Computed values

Q: What does DFT (PBEsol) give for monoclinic LiMnSeTe [Cm, monoclinic] (+3% uniaxial strain parallel to [100])?
A: The net moment is 0.0 μB/atom.

Task: estimate the SevenNet-0 (machine-learned potential) result for tetragonal Sr₂ZrRuO₆ [P4/mmm, tetragonal].
Answer: elastic constant C44 53.99 GPa, Poisson's ratio (Hill average) 0.310, longitudinal speed of sound in a polycrystal 6.588 km/s, transverse speed of sound in a polycrystal 3.457 km/s and elastic Debye temperature 480.8 K

Q: What does SevenNet-0 (machine-learned potential) give for cubic FeCr₂S₄ (iron chromium sulfide) [Fd-3m, cubic] (pressure: 5 GPa)?
A: The volume is 15 Å³/atom.
Measurements on FeCr2S4 (Fd-3m) at ambient pressure find a volume of 17.83 Å³/atom (diffraction).

Q: What does DFT (PBEsol) give for corundum V2O3 [R-3c] (+2.4% uniaxial strain along [0001])?
A: The mean transverse strain is -0.903 %.

Q: What does RPBE give for cubic Mo₂C (dimolybdenum carbide) [Fd-3m, cubic]?
A: The computed band gap is 0.0 eV.
In the lab, Mo2C (phase not stated) shows a band gap of 0 eV (a metal, no gap).

Task: estimate the EAM (force field) result for orthorhombic TiTaNi₂Al₄ [Pmm2, orthorhombic] (remark: doubtful: it relaxed to a cell whose proportions differ from the given one's by over 8%).
Answer: volume 16 Å³/atom

Q: What does DFT (PBE) give for TaNO [C2/m] (+2.25% shear strain between [001] and [010])?
A: The energy relative to the unstrained cell is 1.308 meV/atom and the shear stress is 1.352 GPa.

Q: What does WC give for B1 magnesium telluride (biaxially strained by +0.5% in the (001) plane)?
A: The energy relative to the unstrained cell is 0.406 meV/atom and the mean in-plane stress, positive in tension is 0.537 GPa.